Simulation summary

1. trigonal W$_3$MoS$_2$Se$_6$ [P3m1], +2.4% [11$\bar{2}$0] uniaxial strain: HSE06@PBE computed band gap 1.05 eV
2. tetragonal Ti$_3$Hf$_2$C$_2$N$_3$ [I4/mmm], biaxially strained by +2.4% in the (001) plane, cell otherwise fixed: GGA-PBE density of states within about 0.2 eV of the Fermi level 0.381 states/eV per atom, energy relative to the unstrained cell 21.62 meV/atom, mean in-plane stress, positive in tension 12.71 GPa
3. GeSb$_2$SeTe$_3$, freestanding sheet: GGA-PBEsol computed smallest direct gap 0.460 eV
4. rhombohedral Ge$_5$Si$_2$C$_3$ [R3m], [0001]–[11$\bar{2}$0] shear strain: +1.2%: GGA-PBE density of states within about 0.2 eV of the Fermi level 0.185 states/eV per atom, energy relative to the unstrained cell 0.355 meV/atom, shear stress 0.538 GPa
5. hexagonal HfZrN$_2$ [P$\bar{6}$m2]: GGA-PBEsol resistivity times mean free path, ρλ (in the basal plane) 27.63 10⁻¹⁶ Ω m², resistivity times mean free path, ρλ (along c) 6.556 10⁻¹⁶ Ω m², Poisson's ratio (Hill average) 0.250, longitudinal speed of sound in a polycrystal 6.806 km/s, transverse speed of sound in a polycrystal 3.930 km/s, elastic Debye temperature 574.4 K
6. hexagonal silica [P6$_5$22], +1.5% [0001] uniaxial strain: GGA-PBE volume 18.5 Å³/atom; vs lab value: unstrained SiO2 (P3121): volume = 12.56 Å³/atom (diffraction)
7. 3C-silicon carbide: LDA (remark: doubtful: it includes the strain energy of another functional's geometry) energy relative to the P-6m2 structure -572.6 meV/atom
8. tetragonal Ca$_2$CdSnS$_4$ [P4/mmm], lattice fixed to that of Ca$_2$CdZnS$_4$: GGA-PBE density of states within about 0.2 eV of the Fermi level 0.086 states/eV per atom
9. cubic tetrairon nitride [P$\bar{4}$3m]: GGA-PBE volume 11.4 Å³/atom; vs lab value: volume = 10.89 Å³/atom (diffraction)
10. orthorhombic CuSe$_2$NbO$_7$ [Cmcm]: SCAN (remark: doubtful: it includes the strain energy of another functional's geometry) energy of formation -1.43 eV/atom
11. tetragonal Ba$_2$TiPbO$_6$ [P4/mmm], under an applied pressure of 2.5 GPa: GGA-PBE volume 14.4 Å³/atom
12. h-boron nitride: GW (G0W0 from LDA) computed smallest direct gap 4.989 eV; vs lab value: BN (hexagonal (h-BN), P63/mmc): smallest direct gap = 6.4 eV (film, 300 K, photocurrent spectroscopy)